* Al (Fm3̄m), starting from cubic close packing: EAM (force field) mean atomic volume 16.6 Å³ per atom; vs measured: volume 16.41 Å³/atom (diffraction)
* MgCoAu (Amm2), at 5 gigapascals: DFT-PBE mean atomic volume 15.0 Å³ per atom
* SrSnO₂ (Cmc2₁): DFT (LDA) (remark: doubtful: it includes the strain energy of another functional's geometry) ΔHf -2.27 eV atom⁻¹
* NiPt (R-3m): MACE-MPA-0 (machine-learned potential) ΔHf -0.05 eV atom⁻¹; vs measured: NiPt (P4/mmm): formation enthalpy -19 kJ/mol (298 K, calorimetry)